Simulation summary

Crystal & Space group & Functional & Result & expt. \\
\hline
Ti$_2$Pb$_2$Rb$_2$O$_7$ & P$\bar{3}$m1 & r2SCAN & calculated minimum direct band gap 3.90 eV & - \\
GeB$_6$ & R$\bar{3}$m & r2SCAN & crystal density 3.44 g/cm^3; cohesion energy 5.77 eV/atom; N(E$_F$) 0.051 per eV per atom & - \\
Ti$_2$Gd$_2$O$_5$S$_2$ & I4/mmm & HSE06 & calculated energy gap 1.97 eV & band gap = 1.88 eV (powder, diffuse reflectance edge) \\
Ni3RuPt2 & C2/m & r2SCAN & maximum local magnetic moment 1.02 μB; magnetisation μ$_{0M}$ 0.64 T; unsigned degree of spin polarisation at E$_F$ 55 %; min(E$_{non}$-FM) − E$_{FM}$ 34 meV per magnetic atom & - \\
BaI2 & P42/mnm & HSE06 & net magnetization 0.00 μB/atom & - \\
Al$_2$SrC$_2$ & Amm2 & r2SCAN & shear modulus of elasticity 52 GPa; Young's modulus of elasticity 134 GPa & - \\
Mo$_4$LaNa$_3$O$_{12}$(310) surface & Im$\bar{3}$ & r2SCAN & surface energy γ 1.34 J m⁻² & - \\
CaFe2O4-type V$_2$NaO$_4$ & - & r2SCAN & maximum local magnetic moment 1.23 μB; magnetisation μ$_{0M}$ 0.50 T; unsigned degree of spin polarisation at E$_F$ 100 %; min(E$_{non}$-FM) − E$_{FM}$ 20 meV per magnetic atom & - \\
MgCaS$_2$ & Pmma & an optimally tuned hybrid & calculated energy gap 4.66 eV & - \\
TlSbO2 & Cc & r2SCAN+rVV10 & V/N 19.9 Å3/atom & - \\
FeMnTaScSi$_2$ & Pmc2$_1$ & r2SCAN & bulk modulus B$_0$ 148 GPa & - \\
Ra4TiO6 & C2/m & HSE06 & calculated energy gap 3.33 eV & - \\